| Crystal | Space group | Case | Functional | Remark | Result | lab value |
|---|---|---|---|---|---|---|
| trigonal Ta₂BaO₆ | P3̄1m, trigonal | +1.6% biaxial strain in the (0001) plane, other dimensions held | DFT (r2SCAN) | - | mean NN distance 2.090 Å; shortest Ta–X distance (X in the first shell) 2.005 Å; longest Ta–X distance (X = first-shell neighbor) 2.005 Å | - |
| HfPt6Si4 | P-6m2 | - | DFT-PBEsol | - | lowest optical-branch frequency at the BZ center (negative for an imaginary mode) 25.26 cm-1 | - |
| monoclinic CdMg₂TeSe₂ | P2₁, monoclinic | - | DFT (r2SCAN) | - | atomic volume 29.4 Å3/atom | - |
| hexagonal GaAgY | P6̄m2, hexagonal | - | PET-OMAD-S (machine-learned potential) | - | bulk modulus 77 GPa | - |
| ThCr2Si2-type Co₂SrSi₂ | - | - | hybrid DFT (HSE06) | - | theoretical energy band gap 0.00 eV | - |
| rhombohedral Cu₃S₂ | R32, rhombohedral | - | DFT-PBEsol | - | density of electronic states g(E) within roughly 0.2 eV on either side of the Fermi level 1.005 states/eV per atom | - |
| tetragonal Ga₃Ir₄Si | P4/mmm, tetragonal | - | DFT-PBEsol | - | density of electronic states g(E) within roughly 0.2 eV on either side of the Fermi level 0.303 states/eV per atom; GH 47.66 GPa; Hill-averaged Young's modulus 134.2 GPa; elastic tensor component C11 447.7 GPa; elastic tensor component C12 106.2 GPa; elastic tensor component C13 190.2 GPa | - |
| β-W | - | +2.4% biaxial strain in the (110) plane | hybrid DFT (HSE06) | - | theoretical energy band gap 0.00 eV | unstrained W (β, Pm-3n): band gap = 0 eV (a metal, no gap) |
| tetragonal MgGeN₂ | I4̄2d, tetragonal | - | DFT (r2SCAN) | - | density ρ 4.425 g cm⁻³; mean NN distance 1.923 Å; lattice parameter a 4.676 Å; length of lattice vector c 8.577 Å; average distance from N to its 4 nearest neighbors 1.976 Å | MgGeN2 (Pna21): density = 4.41 g/cm³ (X-ray density, X-ray powder diffraction) |
| cubic SnSr₆GeNF | F4̄3m, cubic | - | SG4 | - | formation enthalpy -1.11 eV/atom | - |
| monoclinic ordered CdS₀.₇₅Te₀.₂₅ | Cm, monoclinic | - | N12 | - | electron band mass 0.12 m_e | - |
| cubic AlFeMnW | F4̄3m, cubic | +2% biaxial strain in the (001) plane | DFT (r2SCAN) | - | lowest optical-branch frequency at the BZ center (negative for an imaginary mode) 174.7 cm-1 | - |
| monoclinic NiTiSi | C2/m, monoclinic | - | DFT (r2SCAN) | - | density of electronic states g(E) within roughly 0.2 eV on either side of the Fermi level 0.679 states/eV per atom; directionally averaged bare plasma frequency 3.364 eV; direction-averaged ρλ 13.00 10⁻¹⁶ Ω m² | - |
| rhombohedral Zn₄CdS₄Te | R3m, rhombohedral | - | DFT-PBEsol | - | GH 27.11 GPa; Hill-averaged Young's modulus 71.53 GPa; elastic tensor component C11 103.1 GPa; elastic tensor component C12 48.77 GPa; elastic tensor component C13 41.38 GPa; elastic tensor component C33 126.0 GPa | - |
| TiRuAl2 | F-43m | - | PBEsol+DMFT | - | highest long-lived on-site d-electron moment in the paramagnetic (PM) phase 0.077 μB; max. instantaneous d moment 1.615 μB | - |
| cubic AlScYIn | F4̄3m, cubic | - | DFT-PBEsol | without LO-TO splitting | top zone-centre optical mode 233 cm-1 | - |
| HfTiSe2Te2 | Pm | +0.5% biaxial strain in the (100) plane | HSE06+D3(BJ) | - | theoretical energy band gap 0.00 eV | - |
| orthorhombic MgCu₂SiS₂Te₂ | Fmm2, orthorhombic | - | HSE12+SOC | - | reciprocal of the direction-averaged inverse hole effective mass 0.425 m_e; GH 25.61 GPa; Hill-averaged Young's modulus 66.88 GPa; largest normal-mode wavenumber at the simulation cell's Brillouin-zone center 461.6 cm-1; Poisson's ratio (Voigt–Reuss–Hill average) 0.306; vL (polycrystal) 4.512 km/s | - |
| HgTe | P63/mmc | - | DFT-PBEsol | - | bulk modulus 57 GPa | HgTe (F-43m): bulk modulus = 43.7 GPa (single crystal, 290 K, from measured single-crystal stiffnesses) |
| 2H-SiC | P6₃mc, hexagonal | started as wurtzite | DFT-PBEsol | without LO-TO splitting | top zone-centre optical mode 826 cm-1 | SiC (3-layer polytype, F-43m): highest zone-centre phonon = 795 cm⁻¹ (Raman) |
| C11b AlCr₂ | - | -1% uniaxial strain along [100] | HSE12 | - | density of electronic states g(E) within roughly 0.2 eV on either side of the Fermi level 0.376 states/eV per atom; mean magnitude of the group velocity on the Fermi surface 5.853 10⁵ m/s; strain-induced change in total energy 1.520 meV per atom; uniaxial tensile stress (negative in compression) -4.032 GPa | - |
| tetragonal Cs₂PoI₆ | I4/m, tetragonal | +3% biaxial strain in the (001) plane | DFT (r2SCAN) | - | atomic volume 49.2 Å3/atom | unstrained Cs2PoI6 (Fm-3m): volume = 45.52 Å³/atom (diffraction) |
| trigonal HgP₂ | P3̄m1, trigonal | - | hybrid DFT (HSE06) | - | theoretical direct gap Eg,dir 0.568 eV | - |
| hexagonal YHBr₂ | P6₃/mmc, hexagonal | +2.4% biaxial strain in the (0001) plane | B3PW91 | - | theoretical energy band gap 4.84 eV | - |
| Si2S3O | C2 | +3% biaxial strain in the (010) plane, other dimensions held | DFT-PBEsol | - | strain-induced change in total energy 9.365 meV per atom; mean in-plane stress (negative in compression) 2.335 GPa | - |
| tetragonal Rh₃Ir₅ | P4/mmm, tetragonal | - | DFT-PBEsol | - | density of electronic states g(E) within roughly 0.2 eV on either side of the Fermi level 0.991 states/eV per atom; GH 217.3 GPa; Hill-averaged Young's modulus 540.8 GPa; elastic tensor component C11 669.4 GPa; elastic tensor component C12 155.7 GPa; elastic tensor component C13 236.7 GPa | - |
| Mg4STe3 | Cm | -2% biaxial strain in the (001) plane | DFT-PBEsol | without LO-TO splitting | top zone-centre optical mode 335 cm-1 | - |
| Li2TeS | Cm | - | DFT (r2SCAN) | - | theoretical energy band gap 0.83 eV | - |
| monoclinic HfLi₂O₃ | C2/m, monoclinic | - | DFT (r2SCAN) | - | static dielectric constant κ 24.0 | - |
| hexagonal CdRbCl₃ | P6₃/mmc, hexagonal | -0.75% biaxial strain in the (10-10) plane | DFT-PBEsol | without LO-TO splitting | top zone-centre optical mode 259 cm-1 | - |
| tetragonal TiGeSi | P4/mmm, tetragonal | - | hybrid DFT (HSE06) | - | density of electronic states g(E) within roughly 0.2 eV on either side of the Fermi level 0.506 states/eV per atom | - |
| InAl6Sb3As4 | C2/m | - | PET-MAD-S 1.6 (machine-learned potential) | - | atomic volume 21.2 Å3/atom | - |